## monoclinic GeS<sub>2</sub>Sr<sub>2</sub>Te<sub>2</sub> (P2<sub>1</sub>/m)
r2SCAN+rVV10 results
closest Ge–S contact distance: 2.23 Å
closest Ge–Te contact distance: 2.55 Å
closest Sr–S contact distance: 3.03 Å

## orthorhombic GaNOZn (Pca2<sub>1</sub>), holes
r2SCAN + spin-orbit coupling results
absolute Seebeck coefficient S(T = 300 K) at doping level N = 1e+18 cm⁻³: 607 μV K⁻¹
absolute Seebeck coefficient S(T = 300 K) at doping level N = 1e+19 cm⁻³: 409 μV K⁻¹
absolute Seebeck coefficient S(T = 300 K) at doping level N = 1e+20 cm⁻³: 218 μV K⁻¹
absolute Seebeck coefficient S(T = 300 K) at doping level N = 1e+21 cm⁻³: 72 μV K⁻¹

## rhombohedral Cs<sub>4</sub>F<sub>12</sub>Ga<sub>2</sub>KLi (R-3m), holes
r2SCAN + spin-orbit coupling results
remark: The holes are so heavy that they may hop rather than move in bands, which the calculation assumes
absolute Seebeck coefficient S(T = 300 K) at doping level N = 1e+18 cm⁻³: 811 μV K⁻¹
absolute Seebeck coefficient S(T = 300 K) at doping level N = 1e+19 cm⁻³: 612 μV K⁻¹
absolute Seebeck coefficient S(T = 300 K) at doping level N = 1e+20 cm⁻³: 414 μV K⁻¹
absolute Seebeck coefficient S(T = 300 K) at doping level N = 1e+21 cm⁻³: 217 μV K⁻¹

## KNdSiS4 (P21)
r2SCAN+rVV10 results
u<sub>rms</sub>(Si) along a at 298 K: 0.096 Å
√⟨u_b²⟩ of Si at 298 K: 0.101 Å
298 K rms displacement ⟨u_c²⟩^(1/2) of silicon atoms: 0.106 Å
u<sub>rms</sub>(S) along a at 298 K: 0.112 Å
√⟨u_b²⟩ of S at 298 K: 0.124 Å
298 K rms displacement ⟨u_c²⟩^(1/2) of sulfur atoms: 0.113 Å

## 4H-Ge, electrons in the conduction band
r2SCAN + spin-orbit coupling results
remark: The undoped crystal's own electrons and holes change the coefficient by 10 μV/K or more up to 10¹⁹ per cm³ at 600 K and up to 10¹⁹ at 900 K, and the second set's often at heavier doping and lower temperature too. Those values hang on the gap, and on giving electrons and holes the same relaxation time. r2SCAN usually makes a gap too narrow. HSE06 gives these bands a gap of 0.53 eV
max. power factor/τ (Seebeck magnitude ≥ 100 μV/K, T = 300 K): 3.8 ×10¹⁰ W/(m K² s)

## monoclinic GeMgNa<sub>2</sub>O<sub>4</sub> (Pc)
r²SCAN results
maximum longitudinal piezoelectric modulus e: 0.92 C/m2
maximum longitudinal piezoelectric strain constant: 14.9 pC/N
largest shear component of the piezoelectric strain tensor: 21.8 pC/N
hydrostatic charge coefficient d<sub>h</sub> (absolute value): 2.9 pC/N
max. longitudinal piezo voltage constant g: 207 mV m/N
maximum thickness-mode electromechanical coupling coefficient k_t²: 12.9 %

## ZnInGaTe4 (I-4)
r2SCAN+rVV10 results
298 K rms displacement ⟨u_c²⟩^(1/2) of tellurium atoms: 0.115 Å
root mean square atomic displacement (Te, ⊥ c, 298 K): 0.112 Å

## orthorhombic calcium bismuth manganese oxide Ca<sub>2</sub>BiMnO<sub>6</sub> (Cmc2<sub>1</sub>)
r2SCAN+U results
atomic volume: 14.5 A^3/atom

## orthorhombic potassium silver tantalum selenide KAg<sub>2</sub>TaSe<sub>4</sub> (Ama2)
r2SCAN+rVV10 results
remark: without LO-TO splitting
highest Γ-point phonon frequency: 279 cm⁻¹

## zinc-blende AsIn (F-43m), electrons in the conduction band
HSE06 + spin-orbit coupling results
max. power factor/τ (Seebeck magnitude ≥ 100 μV/K, T = 900 K): 3.2 ×10¹⁰ W/(m K² s)

## CaCu5 (P6/mmm)
r²SCAN results
electron-phonon resistivity at 300 K: 5.9 μΩ-cm

## monoclinic K<sub>3</sub>O<sub>10</sub>S<sub>2</sub>V (P2<sub>1</sub>)
r²SCAN results
remark: without LO-TO splitting
highest Γ-point phonon frequency: 1274 cm⁻¹

## orthorhombic scandium titanium nitride ScTi<sub>2</sub>N<sub>2</sub> (Immm)
r²SCAN results
wavenumber shift per unit pressure of the highest-lying mode: 4.3 cm-1/GPa
Grüneisen constant of the highest-frequency vibration: 1.36
minimum phonon Gruneisen parameter with a low-frequency cutoff of 50 cm-1: 0.43
K: 178 GPa

## BaNb8O14 (Pbam), at 300 K
r²SCAN results
phonon frequency at which cumulative κ<sub>lat</sub> reaches 50% of the total: 60 cm⁻¹
phonon frequency at which cumulative κ<sub>lat</sub> reaches 90% of the total: 172 cm⁻¹

## tetragonal zirconium tin oxide ZrSnO<sub>4</sub> (I-4m2), holes
r2SCAN + spin-orbit coupling results
maximum PF/τ at 300 K: 14 ×10¹⁰ W/(m K² s)
maximum PF/τ at 600 K: 32 ×10¹⁰ W/(m K² s)
maximum PF/τ at 900 K: 42 ×10¹⁰ W/(m K² s)

## orthorhombic FeCo<sub>6</sub>Ga<sub>5</sub> intermetallic (Cmmm)
r²SCAN results
u<sub>rms</sub>(Ga) along a at 298 K: 0.067 Å
√⟨u_b²⟩ of Ga at 298 K: 0.067 Å
298 K rms displacement ⟨u_c²⟩^(1/2) of gallium atoms: 0.064 Å

## ilmenite-type MnSnO3 (R-3)
r2SCAN+U and HSE06 results
highest infrared-active longitudinal optical mode frequency: 648 cm⁻¹

## Ba4SeS3 (Cmmm), holes
HSE06 + spin-orbit coupling results
absolute Seebeck coefficient S(T = 300 K) at doping level N = 1e+18 cm⁻³: 541 μV K⁻¹
absolute Seebeck coefficient S(T = 300 K) at doping level N = 1e+19 cm⁻³: 348 μV K⁻¹
absolute Seebeck coefficient S(T = 300 K) at doping level N = 1e+20 cm⁻³: 182 μV K⁻¹
absolute Seebeck coefficient S(T = 300 K) at doping level N = 1e+21 cm⁻³: 86 μV K⁻¹

## ε1-Cu3Ge (Pmmn), at 300 K
r²SCAN results
remark: metallic, and in good metals electrons carry most of the heat; the lattice part leaves out scattering by electrons, so may be too high
electronic contribution to the thermal conductivity (WF law, PBEsol, 300 K): 99 W/m-K
a-axis lattice thermal conductivity: 3.8 W/m-K
b-axis lattice thermal conductivity: 2.5 W/m-K
lattice thermal conductivity along the c axis: 2.5 W/m-K

## triclinic C<sub>2</sub>H<sub>9</sub>NO<sub>6</sub>P<sub>2</sub> (P-1), electrons in the conduction band
HSE06 + spin-orbit coupling results
absolute Seebeck coefficient S(T = 600 K) at doping level N = 1e+18 cm⁻³: -548 μV K⁻¹
absolute Seebeck coefficient S(T = 600 K) at doping level N = 1e+19 cm⁻³: -352 μV K⁻¹
absolute Seebeck coefficient S(T = 600 K) at doping level N = 1e+20 cm⁻³: -166 μV K⁻¹
absolute Seebeck coefficient S(T = 600 K) at doping level N = 1e+21 cm⁻³: -42 μV K⁻¹

## triclinic C<sub>4</sub>H<sub>14</sub>MnN<sub>8</sub>O<sub>6</sub> (P-1)
r2SCAN+rVV10 results
highest phonon frequency ω<sub>max</sub>: 3589 cm⁻¹
zone-center wavenumber ν<sub>LO</sub> of the highest longitudinal mode: 3589 cm⁻¹
average phonon wavenumber: 1068 cm⁻¹
Debye characteristic temperature from the first moment of the phonon spectrum: 2049 K
largest phonon band gap: 1214 cm⁻¹
zero-point energy: 198.6 meV per atom

## tetragonal As<sub>4</sub>Mg<sub>2</sub>SiSn (I-4), holes
HSE06 + spin-orbit coupling results
absolute Seebeck coefficient S(T = 300 K) at doping level N = 1e+18 cm⁻³: 481 μV K⁻¹
absolute Seebeck coefficient S(T = 300 K) at doping level N = 1e+19 cm⁻³: 296 μV K⁻¹
absolute Seebeck coefficient S(T = 300 K) at doping level N = 1e+20 cm⁻³: 149 μV K⁻¹
absolute Seebeck coefficient S(T = 300 K) at doping level N = 1e+21 cm⁻³: 53 μV K⁻¹

## PtP2O6 (Pmna), at 600 K
r²SCAN results
a-axis lattice thermal conductivity of a single 100 nm grain: 4.2 W/m-K
lattice thermal conductivity κ<sub>L</sub> of an individual 100 nm crystallite along the b axis: 8.0 W/m-K
lattice thermal conductivity κ<sub>L</sub> of an individual 100 nm crystallite along the c axis: 4.7 W/m-K

## MgSnTeO6 (P-31c), at 600 K
r²SCAN results
phonon frequency below which 50% of the heat is carried for a grain size of 100 nm: 114 cm⁻¹
phonon frequency below which 90% of the heat is carried for a grain size of 100 nm: 267 cm⁻¹

## vacancy-ordered double perovskite Cs2SnCl6 (Fm-3m)
HSE results
ε<sub>∞</sub>: 2.82
optical refractive index: 1.68
birefringence magnitude: 0.000
normal-incidence reflectivity from ε<sub>∞</sub>: 0.064
high-frequency polarizability α<sub>∞</sub>: 24.5 Å³ per formula unit
lab value: refractive index = 1.672 (powder, at 589 nm, grain immersion in white light)

## cubic zinc scandium sulfide ZnSc<sub>2</sub>S<sub>4</sub> (Fd-3m), holes
HSE06 + spin-orbit coupling results
absolute Seebeck coefficient S(T = 300 K) at doping level N = 1e+18 cm⁻³: 525 μV K⁻¹
absolute Seebeck coefficient S(T = 300 K) at doping level N = 1e+19 cm⁻³: 330 μV K⁻¹
absolute Seebeck coefficient S(T = 300 K) at doping level N = 1e+20 cm⁻³: 158 μV K⁻¹
absolute Seebeck coefficient S(T = 300 K) at doping level N = 1e+21 cm⁻³: 54 μV K⁻¹

## orthorhombic AsCV<sub>3</sub> (Cmcm)
r²SCAN results
remark: has imaginary modes
wavenumber of the most imaginary phonon mode: -61 cm⁻¹
highest phonon frequency ω<sub>max</sub>: 762 cm⁻¹

## hexagonal Ba<sub>4</sub>I<sub>6</sub>O (P6<sub>3</sub>mc), temp. 300 K
r2SCAN+rVV10 results
lattice thermal conductivity: 0.57 W/m-K
lattice thermal conductivity without isotope scattering: 0.57 W/m-K
lattice thermal conductivity including grain-boundary scattering (100 nm grains): 0.47 W/m-K
thermal diffusivity due to phonons: 0.55 mm²/s
isochoric volumetric heat capacity: 1.03 MJ/(m³ K)
anharmonic phonon linewidth as a percentage of phonon frequency (weighted by heat capacity): 2.9

## cubic lead tin telluride Pb<sub>3</sub>SnTe<sub>4</sub> (Pm-3m), Te 3d5/2 XPS peak
HSE results
binding energy relative to the valence band maximum: 569.54 eV

## triclinic strontium hafnium titanium oxide Sr<sub>4</sub>Hf<sub>3</sub>TiO<sub>12</sub> (P-1), electrons in the conduction band
r2SCAN + spin-orbit coupling results
maximum PF/τ at 300 K: 7.0 ×10¹⁰ W/(m K² s)
maximum PF/τ at 600 K: 13 ×10¹⁰ W/(m K² s)
maximum PF/τ at 900 K: 19 ×10¹⁰ W/(m K² s)

## tetragonal copper chromium selenide Cu<sub>2</sub>CrSe<sub>4</sub> (I-42m), temp. 600 K
r2SCAN+rVV10 results
cubic-to-harmonic force ratio in percent at classical thermal displacements: 27
4ph percentage of the scattering rate of heat-carrying modes: 19
percent of lattice heat conduction due to interband phonon tunneling: 5

## monoclinic F<sub>5</sub>OSn<sub>2</sub> (C2/m)
r²SCAN results
conduction band edge slope dE_c/dT at 300 K with fixed lattice parameters: -0.65 meV/K
zero-point renormalization of the conduction band minimum at fixed lattice parameters: -222 meV
CB edge energy shift ΔE<sub>c</sub> at 300 K excluding lattice expansion: -347 meV